Simulation summary

ScAl2InN4 in Cm by PBE => total (electronic + ionic) dielectric constant 72.0
GaAl2N3 in P3m1, No. 156, neutral vacant nitrogen site (next to 1 Al and 3 Ga), periodic cell with 24 atoms by r2SCAN (remark: doubtful) => total spin magnetic moment of the cell 0.125 Bohr magnetons, largest atomic spin magnetic moment 0.017 Bohr magnetons
TaNbWS6 in Cm, No. 8, two-dimensional (2D) nanosheet, 1L by optB88-vdW => valence band maximum below the vacuum level 5.96 eV
ZrTi2N3 in Immm, No. 71, manganese substitutional on titanium, 25% Mn-doped by r2SCAN => lattice constant a 3.104 Å, lattice parameter b 4.406 Å, lattice constant c 9.306 Å, avg. dopant–NN distance (6 neighbors) 2.230 Å, volumetric strain based on volume per atom 1.412 %
Sn2Si3CGe4 in Cm, No. 8, (010)-oriented surface, film thickness 3.9 Å by PET-OMat-S (machine-learned potential) => surface energy 0.59 J/m^2
In2CS in R3m, No. 160, (11-20)-oriented surface, film thickness 3.8 Å by MACE-MPA-0 (machine-learned potential) => surface energy 0.54 J/m^2
cristobalite-like germanium diselenide in I-42d, No. 122, (110)-oriented surface, film thickness 14.3 Å by r2SCAN => calculated lowest direct bandgap 1.664 eV [measured: bulk GeSe2 (P21/c): band gap 2.5 eV (crystalline)]
Ni3Ga4 in C2/m, (001) surface, 13.7 Å film by r²SCAN+rVV10 => surface energy 1.50 J/m^2
cubic sodium selenoantimonate, (001)-oriented surface, film thickness 11.1 Å by PBEsol => calculated lowest direct bandgap 1.225 eV
In2ScAlN4 in Cm, No. 8, (010)-oriented surface, film thickness 6.9 Å by r2SCAN => electron affinity χ 3.54 eV
magnesium germanium nitride in R3m, No. 160, (11-20)-oriented surface, film thickness 8.0 Å by r²SCAN+D3(BJ) (remark: doubtful: it includes the strain energy of another functional's geometry) => surface energy 1.59 J/m^2
WTe2 in Pmn21, sheet, 1 layer by LDA (remark: doubtful: differences from other cells or methods may come from unequal k-meshes, smearings or other settings) => work function Φ 4.64 eV [measured: WTe2 (Pmn21): work function 4.9 eV ((001) face, laser ARPES)]
As2SeS2, two-dimensional (2D) nanosheet by HSE06 => electron affinity χ 3.43 eV
CdMgZn2O4 in Amm2, No. 38 by LDA => directional harmonic mean hole mass ⟨1/mh*⟩⁻¹ 0.533 m0, frequency of the highest optical mode at Γ in the computed cell 606.8 cm⁻¹, energy of mixing ΔE_mix (reference states: CdZn3O4 and CdMg3O4, both in space group Amm2) -4.984 meV per atom
niobium dioxide in I4_1/a, No. 88, neutral vacant niobium site, 24-atom cell, Nb-rich growth conditions by r²SCAN+rVV10 (remark: doubtful: it includes the strain energy of another functional's geometry) => E_f 3.21 eV
lanthanum diantimonide in Cmce, No. 64 by PBEsol (remark: doubtful) => N(E) within ~0.4 eV of EF 0.398 states/eV per atom